First-principles data

Calculations on MoAu5 [P-62m] (+1% biaxial strain in the (0001) plane) with HSE06 (remark: doubtful: the run may have ended in a false, metastable or unconverged electronic or spin state) yield a volume per atom of 17.3 A^3/atom. With HSE06, we obtain for Rb3TaTe4 [I-43m, #217] (+1.2% biaxial strain in the (001) plane) a volume per atom of 45.2 A^3/atom. With r²SCAN, we obtain for ZnHgSb [P63mc, #186] (remark: doubtful) a DOS within ~0.2 eV of EF of 0.434 states/eV per atom. With r²SCAN, we obtain for CaAu4Pt2 [I4/mmm, #139] a volume per atom of 18.6 A^3/atom. With r²SCAN+D4, we obtain for Li3N [P6/mmm, #191] a volume per atom of 10.8 A^3/atom. When it is measured, the volume is 11.36 Å³/atom (diffraction). Calculations on SrMoFeP2 [I-4m2, #119] (spins parallel) with LDA yield a net magnetization of 0.31 μ_B/atom. With evGW0@PBEsol, we obtain for LiBSe2 [I-42d, #122] an absorption edge at α = 10 μm⁻¹ of 4.840 eV, a reflectivity at 589 nm of 17.92 %, an index of refraction n for 589 nm light of 2.468, an imaginary part of the refractive index at 589 nm of 0.000, an index of refraction n for 193 nm light of 3.200 and an imaginary part of the refractive index at 193 nm of 1.748. Calculations on Cs4KCuO2S [P4/mmm, #123] with r²SCAN yield a crystallographic density Dx of 3.809 g/cm3, an avg. NN distance rNN of 2.616 angstrom, a lattice parameter a of 5.908 angstrom, a c lattice constant of 8.722 angstrom and an average nearest-neighbor distance at the 12-coordinate S site of 3.847 angstrom. With r²SCAN, we obtain for Nb2V2C3 [C2/m, #12] a DOS within ~0.2 eV of EF of 0.500 states/eV per atom. With PBEsol, we obtain for Nb3Ni2 [P63/mmc, #194] a minimum optical phonon frequency ω_min at the Γ point (imaginary modes negative) of 70.93 cm^-1. With PET-MAD-S 1.6 (machine-learned potential), we obtain for YZrGe [I4/mmm, #139] an elastic stiffness constant C44 of 58.55 GPa, a polycrystalline Poisson's ratio ν (Hill average) of 0.242, a longitudinal sound velocity vl (polycrystalline) of 4.817 km/s, a transverse elastic wave velocity in the polycrystal of 2.809 km/s and a Debye temperature from elastic wave velocities of 324.5 K. With v2-sregTM, we obtain for CaCu2Se2 [P-3m1, #164] a directionally averaged hole effective mass (harmonic mean) of 0.314 m_0. Calculations on Nb2NiPt [P2/m, #10] (+0.75% biaxial strain in the (001) plane) with r²SCAN yield a volume per atom of 15.4 A^3/atom. Calculations on KZnCoH6 [P312] with r²SCAN yield a directionally averaged hole effective mass (harmonic mean) of 1.946 m_0. Calculations on Pd2AgCu3 [P4/mmm] with HSE06 yield a DOS within ~0.2 eV of EF of 0.166 states/eV per atom and an energy relative to the I4/mmm phase of 9.67 meV atom⁻¹. Calculations on CaZnO2 [Pmmn, #59] with PBEsol (remark: doubtful) yield a directionally averaged hole effective mass (harmonic mean) of 0.852 m_0. With PBEsol, we obtain for Pb2Zr3O8 [C2/m] (+1.5% biaxial strain in the (010) plane) an elastic strain energy of 2.700 meV atom⁻¹ and an avg. in-plane stress (+ = tension) of 1.877 GPa. With PBEsol, we obtain for NaSbS2 [C2/m] (+3% biaxial strain in the (001) plane) a volume per atom of 23.3 A^3/atom. Experiment gives unstrained NaSbS2 (P-1) a volume of 23.95 Å³/atom (diffraction). Calculations on YPO4 [I41/amd] with PBEsol (remark: without LO-TO splitting) yield a highest Γ-point phonon frequency of 726 cm^-1. Experimentally, it has a highest zone-centre phonon of 1056 cm⁻¹ (295 K, micro-Raman). Calculations on BeCu2PbSe4 [Aem2, #39] with PBEsol+D3(BJ) (remark: doubtful: it includes the strain energy of another functional's geometry) yield a total energy with respect to the I-42m-ordered phase of 10.05 meV atom⁻¹. With TM, we obtain for Cu [Im-3m, #229] (at 2 GPa) a DOS within ~0.2 eV of EF of 0.307 states/eV per atom and an average electron speed at the Fermi level of 10.80 10⁵ m/s. Calculations on C2HgN2 [I-42d, #122] with HSE06+BSE yield an Eb^exc of the direct-exciton ground state of 1.583 eV, an excitation energy of the lowest-lying bright excitonic state of 5.125 eV and a n(589 nm) with excitonic effects of 1.738. Experiment gives it a refractive index of 1.645 (at 589 nm, 298 K). Calculations on SrCrO2 [P4/mmm] (on the lattice of SrCuO2) with PBEsol+SOC yield a net magnetization of 0.74 μ_B/atom. With PBEsol, we obtain for Mg3Sc2O6 [R3m, #160] (remark: without LO-TO splitting) a highest Γ-point phonon frequency of 683 cm^-1.